With PBEsol, we obtain for Ir₃O₈W (R3̄) a cell parameter a of 6.933 Å, a unit cell dimension c of 8.490 Å, a crystallographic density D_x of 12.52 g/cm3, a mean NN distance of 1.984 Å, a shortest W–X distance (X in the first shell) of 1.971 Å and a distance from tungsten to the furthest atom in its first coordination sphere of 1.971 Å.

With PBE, we obtain for BiCu₂S₄Sb (P2₁/m) (+1.2% [010] uniaxial strain) a cell parameter a of 6.203 Å, a length of lattice vector b of 3.941 Å, a unit cell dimension c of 14.40 Å, a crystallographic density D_x of 5.529 g/cm3, a mean NN distance of 2.373 Å and a shortest Bi–X distance (X in the first shell) of 2.592 Å.

With PBE, we obtain for HgSeSn₂Te₂ (P3̄m1) (-1.5% (0001) biaxial strain) a cell parameter a of 4.354 Å, a unit cell dimension c of 10.78 Å, a crystallographic density D_x of 7.243 g/cm3, a mean NN distance of 3.074 Å, a shortest Hg–X distance (X in the first shell) of 3.111 Å and a distance from mercury to the furthest atom in its first coordination sphere of 3.111 Å.

Calculations on lithium formate monohydrate (LiCH₃O₃) (-1.5% (001) biaxial strain) with PBE+D3(BJ) yield a cell parameter a of 9.769 Å, a unit cell dimension c of 4.883 Å, a crystallographic density D_x of 1.546 g/cm3, a mean NN distance of 1.207 Å, a shortest H–X distance (X in the first shell) of 0.990 Å and a distance from hydrogen to the furthest atom in its first coordination sphere of 1.109 Å. When LiCH3O3 (Pna21) is measured, a = 9.989, b = 6.504, c = 4.856 Å (X-ray diffraction, on the paper's own axes).

With r2SCAN, we obtain for Hf8C5 (R-3m) (+1% biaxial strain in the (0001) plane) a cell parameter a of 6.608 Å, a unit cell dimension c of 15.87 Å, a crystallographic density D_x of 12.35 g/cm3, a mean NN distance of 2.276 Å, a shortest C–X distance (X in the first shell) of 2.267 Å and a distance from carbon to the furthest atom in its first coordination sphere of 2.329 Å.

Calculations on ordered AlP₀.₅As₀.₅ (R3m) (-1% (0001) biaxial strain) with PBEsol yield a cell parameter a of 3.904 Å, a unit cell dimension c of 19.42 Å, a crystallographic density D_x of 3.107 g/cm3, a mean NN distance of 2.385 Å, a shortest Al–X distance (X in the first shell) of 2.369 Å and a distance from aluminum to the furthest atom in its first coordination sphere of 2.454 Å.

With PBE+D3(BJ), we obtain for Mo₃S₈V (P6̄m2) (-3% (0001) biaxial strain) a cell parameter a of 3.052 Å, a unit cell dimension c of 24.16 Å, a crystallographic density D_x of 5.072 g/cm3, a mean NN distance of 2.364 Å, a shortest V–X distance (X in the first shell) of 2.319 Å and a distance from vanadium to the furthest atom in its first coordination sphere of 2.319 Å.

With PBEsol, we obtain for O₂Ti (Fd3̄m) a cell parameter a of 8.344 Å, a crystallographic density D_x of 1.826 g/cm3, a mean NN distance of 1.806 Å, a shortest O–X distance (X in the first shell) of 1.806 Å and a distance from oxygen to the furthest atom in its first coordination sphere of 1.806 Å. In experiments on O2Ti (rutile, P42/mnm), the density is 4.2 g/cm³ (specific gravity).